Simulation summary

DFT-HSE06 run on LaBiO4 (P2/c, No. 13) finished: theoretical lowest direct bandgap = 2.36 eV
DFT-HSE06 run on Cu2GeSe3 (Cc) finished: theoretical lowest direct bandgap = 0.60 eV, theoretical electronic band gap E_g with SOC included = 0.55 eV, D_calc = 5.53 g/cm³, formation energy with respect to competing phases = -18 meV per atom; vs expt.: band gap 0.81 eV (300 K, optical absorption edge); Cu2GeSe3 (tetragonal): density 5.57 g/cm³ (300 K)
DFT-HSE06 run on KTlGa2S4 (C2/c) finished: theoretical lowest direct bandgap = 3.20 eV, theoretical electronic band gap E_g with SOC included = 3.05 eV
DFT-HSE06 run on Ga4SbAs2P (Pmn21, No. 31) finished: theoretical lowest direct bandgap = 1.38 eV, theoretical electronic band gap E_g with SOC included = 1.25 eV